Compound  Symmetry  System  Theory  Remark  Result  experimental value
GaTe  -  sheet, +3% biaxial strain in its plane  HSE06@PBE  -  electron affinity 3.67 eV  -
NbP  I41md, no. 109  biaxially strained by -1.5% in the (100) plane  r²SCAN  -  theoretical band gap 0.00 eV  unstrained NbP (non-centrosymmetric tetragonal, I41md): band gap = 0 eV (metallic, no gap)
Ge3Si5  P3m1, no. 156  biaxially strained by -1% in the (0001) plane  HSE  -  theoretical band gap 0.96 eV  -
KTlBr2  P-3m1  -  optB88-vdW  -  theoretical smallest direct gap 3.199 eV  -
NaF2H  R-3m, no. 166  -  GGA-PBE  -  static dielectric constant 4.7  -
BN  P63/mmc  +2% biaxial strain in the (0001) plane  vdW-DF-cx  -  energy relative to the unstrained cell 22.48 meV/atom; mean in-plane stress, positive in tension 19.78 GPa  -
Ta2NbP3  Amm2, no. 38  -  SevenNet-0 (machine-learned potential)  without LO-TO splitting  highest zone-center phonon 296 cm⁻¹  -
TaMo3N4  R-3m, no. 166  -  LDA  -  density of states within about 0.2 eV of the Fermi level 0.607 states/eV per atom  -
Cr4PdC2P  I4/mcm, no. 140  -  GGA-PBE  -  largest spin moment on one atom 1.010 μB  -
Mg2CuGe  F-43m, no. 216  -  PBE+D3  doubtful: it includes the strain energy of another functional's geometry  formation energy 0.05 eV per atom  -
zinc-blende SiGe  F-43m, no. 216  biaxially strained by -1% in the (001) plane  PBE0  -  theoretical band gap 1.63 eV  Si0.5Ge0.5 (alloy, amorphous): optical gap = 1.43 eV (film, hydrogenated a-Si,Ge:H, about 50 at.% Ge, magnetron sputtered, Tauc plot)
Ruddlesden-Popper Sr2MoO4  -  biaxially strained by -0.8% in the (100) plane  GGA-PBEsol  -  density of states within about 0.2 eV of the Fermi level 0.361 states/eV per atom; energy relative to the unstrained cell 1.880 meV/atom; mean in-plane stress, positive in tension -2.710 GPa  -
YScO3  R3c, no. 161  -  MACE-MPA-0 (machine-learned potential)  -  formation energy -3.67 eV per atom  -
Mg5Se4Te  I-4m2, no. 119  -  LDA  -  hole mass (harmonic mean over directions) 0.694 m_e; shear modulus (Hill average) 16.11 GPa; Young's modulus (Hill average) 43.68 GPa; elastic constant C11 78.25 GPa; elastic constant C12 30.86 GPa  -
LiAgNb2O6  R3, no. 146  biaxially strained by +2.4% in the (0001) plane  HSE06@PBE  -  theoretical smallest direct gap 4.561 eV  -
alpha-GeTe  R3m  -  GGA-PBE  -  volume 28.1 Å³ per atom  GeTe (Fm-3m): volume = 27.16 Å³/atom (diffraction)
PdNiAg2  Pmmm, no. 47  -  GGA-PBEsol  doubtful  density of states within about 0.2 eV of the Fermi level 0.965 states/eV per atom; spin polarisation near the Fermi level -56.19 %  -
zinc-blende InP  -  -1% [110] uniaxial strain  r2SCAN+D3(BJ)  -  energy relative to the unstrained cell 0.788 meV/atom; uniaxial stress, positive in tension -0.956 GPa  -
NaLaTi2O6  P4/mmm, no. 123  -  GGA-PBE  doubtful  electron effective mass 0.65 electron masses  -
Bi3V3N8  Pm, no. 6  -  r2SCAN+D3(BJ)  -  hole mass (harmonic mean over directions) 0.943 m_e  -
PdCu7In4  P-3m1, no. 164  uniaxially strained by +1% along [11-20], zero transverse strain  GGA-PBEsol  -  mean distance to the nearest neighbour 2.617 Å; shortest distance from Cu to its first shell of neighbours 2.588 Å; longest distance from Cu to its first shell of neighbours 3.261 Å  -
tetragonal SrZrO3  I4/mcm  -  LDA  -  theoretical smallest direct gap 3.625 eV  -
Sn3GeO8  Immm, no. 71  -  r²SCAN  -  volume 11.4 Å³ per atom  -
GaAlNP  P-6m2, no. 187  -  GGA-PBE  -  volume 15.8 Å³ per atom  -